Simulation summary

| formula | symmetry | case | method | remark | result | observed |
|---|---|---|---|---|---|---|
| AgSe$_{2}$O$_{5}$ | No. 2 | substitutional Zn impurity at the Ag site, substitution level 1/4 | AK13 | - | calculated widest gap near the Fermi level 1.902 eV; calculated gap between filled and empty levels 0.000 eV | - |
| nickel(II) metaborate (NiB$_{2}$O$_{4}$) | No. 15 | - | B3PW91 | not the ground state | calculated widest gap near the Fermi level 4.799 eV; calculated gap between filled and empty levels 4.799 eV; largest spin moment on one atom 1.718 μB | - |
| InAlN$_{2}$ | No. 8 | neutral vacancy on the In sublattice (site 2 of 3), supercell of 32 atoms | GW (G0W0@r²SCAN) | - | calculated widest gap near the Fermi level 1.339 eV; calculated gap between filled and empty levels 1.339 eV | Al0.5In0.5N (alloy, wurtzite, P63mc): optical gap 2.56 eV (film, sputtered on sapphire, degenerate n-type 10^20-10^21 cm-3, Burstein-Moss shifted) |
| CdSnSCl2 | Cmcm | O at the Cl position (OCl), 1/12 substitution | rVV10 | - | calculated widest gap near the Fermi level 1.549 eV; calculated gap between filled and empty levels 0.194 eV | undoped CdSnSCl2 (orthorhombic): band gap 2.87 eV |
| sillimanite (Al$_{2}$SiO$_{5}$) | - | substitutional Mn impurity at the Al site (6-fold site), substitution level 1/8 | DFT-r2SCAN | - | calculated widest gap near the Fermi level 1.250 eV; calculated gap between filled and empty levels 1.250 eV | undoped Al2SiO5 (Pnma): band gap 9.1 eV (single crystal, XPS valence edge plus core-level electron energy loss onset) |
| clinopyroxene magnesium metagermanate | - | substitutional Au impurity at the Mg site (site 2 of 2), 12.5% Au doping | DFT-HSE06 | - | calculated widest gap near the Fermi level 2.105 eV; calculated gap between filled and empty levels 2.105 eV; net spin moment of the cell 1 μB; largest spin moment on one atom 0.554 μB | undoped MgGeO3 (Pbca): optical gap 5.68 eV (polycrystal, 295 K, diffuse reflectance) |
| Mg$_{6}$CdZnS$_{8}$ | No. 123 | - | GW (G0W0@HSE06) | - | calculated widest gap near the Fermi level 1.558 eV; calculated gap between filled and empty levels 1.558 eV | - |
| Mg4CdTe5 | R3m | neutral Te vacancy (site 3 of 5), 30-atom cell | DFT-HSE06 | - | calculated widest gap near the Fermi level 1.901 eV; calculated gap between filled and empty levels 1.901 eV | - |
| Ba$_{2}$FeGe$_{2}$O$_{7}$ | No. 113 | substitutional Al impurity at the Ge site, substitution level 1/8 | DFT-r2SCAN | - | calculated widest gap near the Fermi level 1.654 eV; calculated gap between filled and empty levels 0.000 eV | - |
| TiN$_{3}$Cl$_{3}$ | No. 2 | neutral vacancy on the Ti sublattice, supercell of 28 atoms | SCAN+rVV10 | - | calculated widest gap near the Fermi level 1.476 eV; calculated gap between filled and empty levels 0.516 eV | - |
| RbCrC$_{2}$O$_{6}$ | No. 148 | substitutional Si impurity at the C site, substitution level 1/8 | GW (G0W0@HSE06) | - | calculated widest gap near the Fermi level 6.241 eV; calculated gap between filled and empty levels 6.241 eV | - |
| Hg6SeTe5 | P2 | Cd substituting for Hg (site 3 of 4), 1 in 12 | vdW-DF3-opt1 | - | calculated widest gap near the Fermi level 0.616 eV; calculated gap between filled and empty levels 0.616 eV | - |
| WMoS$_{3}$Se | No. 164 | substitutional Br impurity at the S site (site 2 of 3), substitution level 1/18 | B3LYP | - | calculated widest gap near the Fermi level 0.481 eV; calculated gap between filled and empty levels 0.000 eV | - |
| Ga$_{8}$Se$_{5}$S$_{3}$ | No. 156 | substitutional Zn impurity at the Ga site (site 2 of 8), substitution level 1/24 | r²SCAN+D3(BJ) | - | calculated widest gap near the Fermi level 0.972 eV; calculated gap between filled and empty levels 0.000 eV | - |
| beryllium monoxide (BeO) | No. 223 | substitutional N impurity at the O site, substitution level 1/24 | DFT-HSE06 | - | calculated widest gap near the Fermi level 3.116 eV; calculated gap between filled and empty levels 2.893 eV; net spin moment of the cell 1 μB; largest spin moment on one atom 0.502 μB | undoped BeO (P63mc): band gap 10.6 eV |
| Ba$_{2}$GeP$_{2}$ | No. 14 | substitutional Sn impurity at the Ge site, substitution level 1/8 | DFT-HSE06 | - | calculated widest gap near the Fermi level 0.965 eV; calculated gap between filled and empty levels 0.965 eV | - |